Calculated properties

Cd5Zn2Se7 (space group Cm), P substituting for Se (site 1 of 7), 1 in 21
functional: HSE06
substitutional energy: 2.55 eV

Co2Al2Si (space group #164), Pb substituting for Al, substitution level 1/12
functional: HSE06
substitutional energy: 1.99 eV

Zr6CoSi2 (space group #157)
functional: PBEsol
DOS within ~0.4 eV of E_F: 0.994 states/eV per atom

Ti2GaC MAX phase (space group #194), Sn substituting for Ga, substitution level 1/8
functional: MS1
DOS within ~0.4 eV of E_F: 0.337 states/eV per atom

SrAgBi (110) surface (space group #216), 12.5 Å thin film
functional: HSE06
remark: doubtful: it includes the strain energy of another functional's geometry
surface energy γ: 0.46 J/m²

YGaN2 (11-20) surface (space group #156), 7.0 Å thin film
functional: rVV10
remark: doubtful: it includes the strain energy of another functional's geometry
surface energy γ: 1.04 J/m²

La10In3Sb3 (space group #189), neutral In self-interstitial, periodic cell with 32 atoms
functional: MS1
DOS within ~0.4 eV of E_F: 0.971 states/eV per atom

HfGe3O8 (space group #10), neutral interstitial Li atom, periodic cell with 48 atoms
functional: HSE06
computed maximum gap around the Fermi energy: 3.422 eV
computed electronic gap between occupied and empty levels: 0.000 eV

ZrRuIn (space group #63)
functional: r²SCAN
mean atomic volume: 19.1 Å³/atom

NiAu2Zn (space group #123), neutral Au-on-Ni antisite defect, periodic cell with 32 atoms
functional: HSE06
DOS within ~0.4 eV of E_F: 0.191 states/eV per atom

CoPt3Ni4 (space group C2)
functional: HSE06
total magnetic moment per atom: 0.87 μ_B/atom

nickel tantalate (001) surface (space group #136), 13.5 Å thin film
functional: HSE06
computed bandgap energy: 3.93 eV

SrRu2O6 (space group P-31m), (10-11) surface, 10.2 Å film
functional: r²SCAN
work function: 5.19 eV

demicheleite-(Cl) (bismuth sulfide chloride) (space group #62), Pb substituting for Bi, substitution level 1/8
functional: r²SCAN
computed maximum gap around the Fermi energy: 2.053 eV
computed electronic gap between occupied and empty levels: 0.000 eV
experiment: undoped BiSCl (Pnma): band gap = 1.9 eV (powder)

MgLaNi2Si2 (11-20) surface (space group #164), 4.1 Å thin film
functional: HSE06
remark: doubtful: it includes the strain energy of another functional's geometry
surface energy γ: 1.27 J/m²

trititanium aluminide (10-10) surface (space group #194), 4.9 Å thin film
functional: LDA
remark: doubtful: it includes the strain energy of another functional's geometry
surface energy γ: 2.29 J/m²